Calculated properties

GGA-PBEsol gives COSc2 in R-3m, no. 166 a volume of 13.2 Å³/atom.
GGA-PBEsol gives CaIrLaSr2 in P4/mmm, no. 123 a volume of 38.7 Å³/atom.
GGA-PBEsol gives BaSb in P-62m a volume of 41.6 Å³/atom.
GGA-PBEsol gives Cs2Se in Fm-3m, no. 225 a volume of 47.3 Å³/atom.
PET-OMAD-S (machine-learned potential) predicts that BeCd3Te4 in I-42m, no. 121 has a volume of 30.7 Å³/atom.
r²SCAN predicts that InO2Ti4Zn in P-6m2, no. 187 (-2.4% biaxial strain in the (10-10) plane) has a volume of 13.2 Å³/atom.
r²SCAN predicts that FLaTe in P-6m2, no. 187 has a volume of 24.3 Å³/atom.
r²SCAN predicts that N2SeZr2 in P6_3/mmc, no. 194 (-1% biaxial strain in the (0001) plane) has a volume of 15.1 Å³/atom.
GGA-PBEsol predicts that MoSi2Zr in P2_1/m, no. 11 has a volume of 15.6 Å³/atom.
GGA-PBEsol gives B2AsSb in R3m a volume of 15.8 Å³/atom.
B3PW91 gives CaMg2P2 in P-3m1 a volume of 21.6 Å³/atom.
AM05 predicts that Cu6In2N in Fm-3m, no. 225 has a volume of 13.0 Å³/atom.
GGA-PBEsol predicts that CNi3Ta8 in P422, no. 89 has a volume of 14.6 Å³/atom.
As measured, KLiSe (P4/nmm) at ambient pressure has a volume of 24.62 Å³/atom (diffraction). GGA-PBEsol gives KLiSe in P4/nmm (at 4.5 GPa) a volume of 20.9 Å³/atom.
r2SCAN+D3(BJ)-ATM predicts that Ga3Ge3S2Sb3Se in P31m, no. 157 has a volume of 26.5 Å³/atom.
HSE predicts that C3Ta2Ti in Immm, no. 71 has a volume of 10.7 Å³/atom.
r2SCAN+SOC gives AsBaPt2 in I-42d, no. 122 (-3% uniaxial strain along [110]) a volume of 27.4 Å³/atom.
Experimentally, GaS (P63/mmc) has a volume of 21.57 Å³/atom (diffraction). PBEsol+D3(BJ) gives GaS in R-3m a volume of 20.3 Å³/atom.
WC gives pyrite-type MgSe2 in Pa-3, no. 205 a volume of 22.7 Å³/atom.
Experiment gives Ag (P63/mmc) a volume of 18.04 Å³/atom (diffraction). r²SCAN gives 4H-Ag in P6_3/mmc, no. 194 a volume of 17.3 Å³/atom.
PET-MAD-S 1.6 (machine-learned potential) predicts that HfN2Zn in P3m1, no. 156 (+1.5% uniaxial strain along [0001]) has a volume of 12.0 Å³/atom.
GGA-PBEsol gives CsGeIO6 in P312, no. 149 a volume of 16.8 Å³/atom.
GGA-PBEsol gives K3RbGe2As4 in Cm a volume of 30.9 Å³/atom.
GGA-PBEsol gives BePb3S4 in C2/m, no. 12 a volume of 24.7 Å³/atom.
SevenNet-0 (machine-learned potential) predicts that AlGa2Ir3 in P4/mmm, no. 123 (+1.5% biaxial strain in the (001) plane) has a volume of 14.3 Å³/atom.
r²SCAN gives Al2Nb3TaV6 in R3m, no. 160 a volume of 15.2 Å³/atom.
HSE gives TaRhIrAl in Pmmm a volume of 14.8 Å³/atom.
optPBE-vdW gives AlGeP in P3m1 a volume of 22.0 Å³/atom.
r2SCAN+SOC gives Pt4Cu in I4/mmm a volume of 14.6 Å³/atom.
r2SCAN0+SOC predicts that CsH2I4Rb in I422, no. 97 has a volume of 40.4 Å³/atom.
r²SCAN predicts that CdSnO3 in P21/m has a volume of 15.0 Å³/atom.
PET-OMAD-S (machine-learned potential) predicts that Sr2TlInCl2Br4 in Pm has a volume of 33.0 Å³/atom.